rVV10 predicts that 3R-tantalum diselenide (at 2 GPa) has an atomic volume of 21.9 Å3/atom. As measured, TaSe2 (P63/mmc) at ambient pressure has a volume of 21.67 Å³/atom (diffraction).
DFT (r2SCAN) gives hexagonal VAuGa in P6̄2m, no. 189 (remark: not the ground state) an atomic volume of 16.2 Å3/atom.
PET-OMat-S+D3(BJ) (machine-learned potential) gives Rh2O3(II)-type gallium oxide (-1% equibiaxial strain in (100)) an atomic volume of 9.6 Å3/atom. Measurements on unstrained Ga2O3 (C2/m) find a volume of 10.44 Å³/atom (273 K, diffraction).
MS1 gives rhombohedral Na₂HfWO₆ in R3̄, no. 148 an atomic volume of 12.0 Å3/atom.
optB88-vdW predicts that monoclinic Mo₃Se₄TeS in Cm, no. 8 has an atomic volume of 22.1 Å3/atom.
DFT (r2SCAN) gives Pd (palladium) (+1.2% strain applied along the [110] axis) an atomic volume of 15.0 Å3/atom. Measurements on unstrained Pd (Fm-3m) find a volume of 14.71 Å³/atom (diffraction).
MACE-MPA-0 (machine-learned potential) predicts that orthorhombic Hf₃TiIr₄ in Imm2, no. 44 (-1.5% equibiaxial strain in (100)) has an atomic volume of 16.7 Å3/atom.
vdW-DF-cx predicts that orthorhombic ZnInNO in Pmc2₁, no. 26 has an atomic volume of 14.1 Å3/atom.
r²SCAN+rVV10 predicts that monoclinic Cu₂InAlO₄ in C2/m, no. 12 has an atomic volume of 11.7 Å3/atom.
hybrid DFT (HSE06) gives NbNiCuAl in F-43m an atomic volume of 13.5 Å3/atom.
HISS predicts that rhombohedral SnPb₂Si in R3m, no. 160 has an atomic volume of 33.1 Å3/atom.
AM05 gives V3Mo2 in R-3m (at 3 GPa) an atomic volume of 13.6 Å3/atom.